Simulation summary

| Compound | Symmetry | System | Theory | Remark | Result | measured |
|---|---|---|---|---|---|---|
| Fe<sub>2</sub>AlB<sub>2</sub> | Cmmm, No. 65 | uniaxial [100] strain of +2.4% | MS-PBEl | - | density of states within about 0.2 eV of the Fermi level 0.218 states/eV per atom; spin polarisation near the Fermi level 19.66 %; largest spin moment on one atom 1.488 μB; energy relative to the unstrained cell 5.898 meV/atom; uniaxial stress, positive in tension 8.834 GPa | unstrained Fe2AlB2 (orthorhombic Fe2AlB2 type, Cmmm): ordered moment 1.4 μB (for Fe, neutron powder diffraction) |
| orthorhombic Y2CrTeO8 | Cmmm, No. 65 | - | DFT-PBEsol | - | formation energy -2.3 eV/atom | - |
| cubic KNbO<sub>3</sub> | - | uniaxial [001] strain of +1% | DFT-PBEsol | doubtful: two programs disagree under PBEsol | extinction coefficient at 193 nm 0.569 | - |
| Ti4MoCo | Cmmm | - | EAM (force field) | - | shear modulus (Hill average) 43.73 GPa; Young's modulus (Hill average) 118.0 GPa; Poisson's ratio (Hill average) 0.349; longitudinal speed of sound in a polycrystal 5.662 km/s; transverse speed of sound in a polycrystal 2.726 km/s; elastic Debye temperature 359.9 K | - |
| Sb<sub>2</sub>Ga<sub>3</sub>P<sub>4</sub>As | R3m, No. 160 | - | mBEEF | - | density of states within about 0.2 eV of the Fermi level 0.307 states/eV per atom | - |
| Mn<sub>3</sub>Fe<sub>2</sub>IrSi<sub>6</sub> | C2/m, No. 12 | - | DFT-PBEsol | - | formation energy -0.5 eV/atom | - |
| Au<sub>3</sub>In<sub>2</sub> | R-3m, No. 166 | - | DFT (LDA) | - | formation energy -0.1 eV/atom | - |
| BaSr<sub>2</sub>Li<sub>4</sub> | Immm, No. 71 | - | hybrid DFT (HSE06) | doubtful: it relaxed to a cell whose proportions differ from the given one's by over 8% | calculated band gap 0.0 eV | - |